Computed values

Compound, Symmetry, System, Method, Result, experimental value
Pd2Au2Al(1 1 0) surface, "I4/mmm, tetragonal", film thickness 8.2 Å, r2SCAN, specific surface energy 1.3 J/m2, -
MgCrGaS4, "Imma, orthorhombic", -, r2SCAN, unit-cell parameter a 7.220 angstrom; lattice parameter b 7.229 angstrom; c lattice constant 10.28 angstrom, -
BaRhB(1 0 0) surface, "P4/nmm, tetragonal", film thickness 9.7 Å, r2SCAN, electron work function 2.7 eV, -
Ba2In5Ga3, "P-4m2, tetragonal", -, r²SCAN+SOC, D(E) averaged from about 0.4 eV below to about 0.4 eV above E_F 0.266 states/eV per atom, -
Zr5Cu2Al(1 0 0) surface, "I4/mmm, tetragonal", film thickness 10.7 Å, r2SCAN, electron work function 3.7 eV, -
Pt7Ag5(1 0 0) surface, "P2/m, monoclinic", film thickness 11.9 Å, PET-OMAD-S (machine-learned potential), specific surface energy 1.8 J/m2, -
LiAgMoO4(1 0 0) surface, "I-4, tetragonal", film thickness 10.1 Å, r²SCAN+rVV10, calculated smallest direct gap 3.314 eV, -
FeBi2HfO6(0 1 0) surface, "P21/c, monoclinic", film thickness 9.0 Å, PBEsol, net spin moment 0.4 μB per atom, -
CaTi2O4, "Cmcm, orthorhombic", "Pd_{Ti}, substitution level 1/12", r²SCAN+SOC, D(E) averaged from about 0.4 eV below to about 0.4 eV above E_F 0.373 states/eV per atom, -
Li2BaSrBi2, C2/m, -, r2SCAN, Voigt–Reuss–Hill shear modulus 24.37 GPa; Hill-averaged Young's modulus 57.62 GPa; ν (Hill average) 0.182; polycrystalline longitudinal elastic wave velocity v_l 3.297 km/s; isotropic aggregate V_S 2.055 km/s; θ_D from the mean sound velocity 213.4 K, -
Tl5BiTe4, -, "(110)-oriented film, roughly 9 angstroms thick, using the ordered phase's crystallographic axes, outermost thallium atoms replaced by rubidium", HSE06, calculated smallest direct gap 1.464 eV, -
SrAl2O4, "P63, hexagonal", "F_{O} (site 2 of 4), substitution level 1/24", r2SCAN, calculated widest band gap in the vicinity of the Fermi level 4.511 eV; calculated E_gap (HOMO-LUMO) 0.000 eV, undoped SrAl2O4 (P21): optical gap = 6.5 eV (onset of fundamental absorption in VUV spectra)